DFT results

SCAN+rVV10 gives TlNiInF6 [P312] (on the lattice of TlNiGaF6) a largest local magnetic moment (spin contribution) of 1.742 Bohr magnetons.
HSE predicts that TlScO2 [Ima2] has a density of 6.379 g/cm^3, an average nearest-neighbor distance of 2.134 angstrom, a cell parameter a of 6.147 angstrom, a lattice constant b of 8.466 angstrom, a c-axis lattice parameter of 5.629 angstrom and a Sc-site bond length averaged over the 4 nearest neighbours of 1.991 angstrom.
DFT-LDA gives RuNi3Ge2Si2 [Amm2] a N(E) within ~0.2 eV of EF of 0.214 states/eV per atom.
HSE06@PBE predicts that Hg2SO4 [P2/c] (-0.8% uniaxial deformation along [010]) has a calculated band gap of 3.0 eV.
DFT-LDA predicts that Ru4IrPtNi2Al8 [Fmm2] (remark: doubtful: it includes the strain energy of another functional's geometry) has a formation enthalpy of -0.8 eV/atom.
AM05 gives CsCl-type RhIn [Pm-3m] (+1% biaxial strain in the (110) plane) a N(E) within ~0.2 eV of EF of 0.589 states/eV per atom, a Fermi-surface average of vF of 3.885 10⁵ m/s, an energy difference ΔE with respect to the unstrained lattice of 2.015 meV atom⁻¹ and an average in-plane stress (tensile positive) of 2.222 GPa.
evGW0@r2SCAN gives C12H14N4O6Hg [P-1] (in the C12H14N4O6Zn lattice) a calculated minimum direct band gap of 5.165 eV.
r²SCAN gives Cd2AuZn3 [R-3m] a N(E) within ~0.2 eV of EF of 0.242 states/eV per atom.
SOGGA gives Mo2Ni [I4/mcm] (under biaxial strain of -1.6% in the (001) plane) a mean atomic volume of 13 Å³ per atom.
HSE predicts that Rh3IrAl4 [P4/mmm] (under biaxial strain of -1% in the (110) plane) has a mean atomic volume of 13 Å³ per atom.
PBEsol+SOC gives BaEu2Cu6Al3 [C2/m] (under biaxial strain of +3.6% in the (010) plane) a N(E) within ~0.4 eV of EF of 1.251 states/eV per atom, a largest local magnetic moment (spin contribution) of 6.531 Bohr magnetons and a max. abs. orbital moment on a single atom of 0.378 Bohr magnetons.
WC predicts that Zr2AuAl3 [R-3m] has a R(589 nm) of 51.98 %, an index of refraction at 589 nm of 3.323, a k (589 nm) of 2.999, an index of refraction at 193 nm of 1.157 and a k (193 nm) of 2.538.
MACE-MPA-0 (machine-learned potential) predicts that La6BiSbSe6 [Cm] has a lowest zone-center optical phonon frequency (negative if imaginary) of 27.90 cm-1.
DSH gives SrPdH6 [R-3m] (in the SrNiH6 lattice) a calculated minimum direct band gap of 3.544 eV and a median of the energy distribution of optical transitions of 6.214 eV.
HSE predicts that Cd4Mg3S2Se5 [R3m] has a mean atomic volume of 21 Å³ per atom.
GGA-PBEsol gives Al3S4 [Cmmm] a formation enthalpy of -1.0 eV/atom.
HSE predicts that Mo3Se4 [R-3m] (remark: not the ground state) has a N(E) within ~0.2 eV of EF of 0.202 states/eV per atom, a spin polarization ratio near the Fermi energy of -88.83 % and a largest local magnetic moment (spin contribution) of 2.347 Bohr magnetons.
GGA-PBEsol gives Fe7Pt [Pmmm] (remark: without LO-TO splitting) a top zone-centre optical mode of 310 cm-1.
r2SCAN+D3(BJ) predicts that SiH3F [P21/c] (remark: doubtful) has a me* of 0.90 m₀.
r²SCAN gives Mn6NiBi2 [P-62m] (under biaxial strain of -2% in the (10-10) plane) a mean atomic volume of 18 Å³ per atom.
RPA@r2SCAN predicts that ScAsS4 [I-4] (remark: doubtful: it includes the strain energy of another functional's geometry) has a formation enthalpy of -0.8 eV/atom.
r2SCAN+rVV10 predicts that Sn2SSe [Pmn21] has a mean atomic volume of 26 Å³ per atom.
MS2 gives gamma TiAl a calculated band gap of 0.0 eV. In experiments on TiAl (phase not stated), the band gap is 0 eV (metallic, no gap).
r²SCAN predicts that Mn2Al [I4/mmm] (under biaxial strain of +1% in the (110) plane) has a cell parameter a of 2.780 angstrom, a c-axis lattice parameter of 8.889 angstrom, a density of 6.617 g/cm^3, an average nearest-neighbor distance of 2.393 angstrom, a distance from aluminum to the closest atom in its first coordination shell of 2.510 angstrom and a distance from Al to its farthest first-shell neighbor of 2.864 angstrom.
r²SCAN predicts that FeCoMn [Pnma] (-1% uniaxial deformation along [010]) has a N(E) within ~0.4 eV of EF of 1.140 states/eV per atom, an energy difference ΔE with respect to the unstrained lattice of 1.601 meV atom⁻¹ and a tension-positive uniaxial stress of -5.467 GPa.
GGA-PBEsol predicts that rock salt CsCl (remark: without LO-TO splitting) has a top zone-centre optical mode of 98 cm-1. In experiments on CsCl (Pm-3m), the highest zone-centre phonon is 101 cm⁻¹ (film, far-infrared transmission).
MACE-MPA-0 (machine-learned potential) gives PbZnSSe [Cm] a lowest zone-center optical phonon frequency (negative if imaginary) of 33.07 cm-1.
r2SCAN+D3(BJ) gives C4H12Al2B12Cl12 [P21/c] (at 1 GPa) a mean atomic volume of 14 Å³ per atom. Experimentally, C4H12Al2B12Cl12 (P21/c) at ambient pressure has a volume of 15.47 Å³/atom (100 K, diffraction).
DD-r2SCANH predicts that LiAgBa2Te2F2 [P-4m2] has a calculated minimum direct band gap of 3.530 eV.
PET-OMAD-S (machine-learned potential) predicts that Sc6AlGaN8 [C2] has a compression modulus of 208 GPa.
HSE06+D3(BJ) predicts that C2H6N4Se2 [P21/c] (under biaxial strain of +0.5% in the (001) plane) has a me* of 2.90 m₀.
OFR2 predicts that Al2Ni [I4/mcm] has a formation enthalpy of -0.5 eV/atom.